Calculated properties

* InAlPSb (space group R3m, rhombohedral), neutral P vacancy defect (VP), 28-atom cell: r2SCAN (remark: doubtful) total spin magnetic moment of the cell 0.256 μB, maximum local spin moment 0.023 μB
* Sn₅GeN₈ (space group Pm, monoclinic): r2SCAN density ρ 5.840 g/cm³, average nearest-neighbour interatomic distance 1.977 Å, a-axis lattice constant 8.645 Å, b-axis length 3.376 Å, c 8.724 Å, β (conventional cell) 119.6 deg
* SiGe₃O₈ (space group P4̄m2, tetragonal): SevenNet-0 (machine-learned potential) (remark: doubtful: the cell and its end members may not have kept one structure) mixing enthalpy with respect to Fd3̄m SiO₂ and Fd3̄m GeO₂ 4.737 meV/atom
* InGa₂SbAs₂ (space group P3m1, trigonal), substitutional Zn on the Ga site (ZnGa) (next to 1 As and 3 Sb), 1 in 8: LDA a-axis lattice constant 4.149 Å, c 10.32 Å, average distance from the dopant site to its 4 nearest neighbors 2.506 Å, relative variation of the volume per atom -0.744 %
* BiSb₃Se₃Te₃ (space group Cm, monoclinic), substitutional As on the Se site (AsSe) (next to 3 Sb), 1 in 9: r2SCAN+rVV10 calculated largest spacing between adjacent energy levels near the Fermi level 0.224 eV, calculated occupied-unoccupied gap 0.000 eV
* Co2FeSi (space group Fm-3m), neutral Co vacancy, 32-atom cell: PBE (remark: doubtful) density of states within about 0.4 eV of the Fermi energy 0.665 states/eV per atom, near-E_F spin polarization -40.30 %
* B₂NAs (space group P3m1, trigonal): PET-OMat-S (machine-learned potential) highest zone-center phonon frequency of the computed cell 889.0 cm⁻¹
* (110)-oriented TiAgAl₂ surface (space group P4/mmm, tetragonal), 10.2 Å film: PBE density of states within about 0.2 eV of the Fermi energy 0.653 states/eV per atom
* BaSrBi₆ (space group P4/mmm, tetragonal): PBEsol+D3(BJ) density of states within about 0.4 eV of the Fermi energy 0.561 states/eV per atom
* GaTe (space group R3m), sheet, 1 layer: HSE06@PBE calculated band gap 2.13 eV [observed: GaTe (C2/m): band gap = 1.67 eV (nanostructure, 4 layers, room-temperature photoluminescence peak)]
* Al5P2As3 (space group R3m), Pb substituting for Al (site 3 of 5), 1 in 15: PBEsol+D3(BJ) (remark: doubtful: it includes the strain energy of another functional's geometry) substitution energy 2.23 eV
* Fe4Co (space group C2/m), (100) surface, 17.1 Å film: PBEsol near-E_F spin polarization -5.42 %, maximum local spin moment 2.778 μB
* Ti₃Co₃SiGe₂ (space group P6̄, hexagonal): SCAN (remark: doubtful: it includes the strain energy of another functional's geometry) mixing enthalpy with respect to P31m TiCoGe and P31m TiCoSi -0.524 meV/atom
* Mn₂Sb (dimanganese antimonide) (space group P4/nmm, tetragonal), (100) facet, 5.8 Å film: PBEsol (remark: not the ground state) specific surface energy 1.45 J/m2
* SiO₂ (silica) (space group C2, monoclinic), substitutional Al on the Si site (AlSi) (site 3 of 4), 25% Al: LDA total spin magnetic moment of the cell 1 μB, maximum local spin moment 0.318 μB
* MgZn5Se6 (space group Pmm2), neutral Zn vacancy (site 2 of 3), 24-atom cell, from the pure elements: PBEsol defect formation energy 3.32 eV
* (112̄0)-oriented PbSnSeTe surface (space group R3m, rhombohedral), 8.8 Å film: r2SCAN EA 3.74 eV
* (110)-oriented beta-nickel monoaluminide surface, 10.2 Å film: MEAM (force field) specific surface energy 1.65 J/m2
* rhombohedral cadmium titanate: PBEsol formation energy from the elements -2.35 eV atom⁻¹ [observed: formation enthalpy = -1186.6 kJ/mol (hexagonal, 298 K)]
* HfZrTiMoSi₈ (space group P2, monoclinic): SevenNet-0 (machine-learned potential) atomic volume 15.1 A^3/atom
* Au₃AsS₃ (space group R3c, rhombohedral): PBEsol total (electronic + ionic) dielectric constant 13.6
* In₂PSb (space group R3m, rhombohedral), neutral In vacancy defect (VIn) (next to 1 P and 3 Sb), 32-atom cell, from the pure elements: PBEsol defect formation energy 1.74 eV
* VP (vanadium phosphide), (101̄0) thin film, about 8 Å thick, with S for the outermost P: PBEsol calculated band gap 0.00 eV
* NaCu2 (space group Fd-3m), neutral Na vacancy, 48-atom cell: r2SCAN average nearest-neighbor outward relaxation at the defect site -0.036 Å, maximum displacement of a host atom from its unrelaxed position 0.148 Å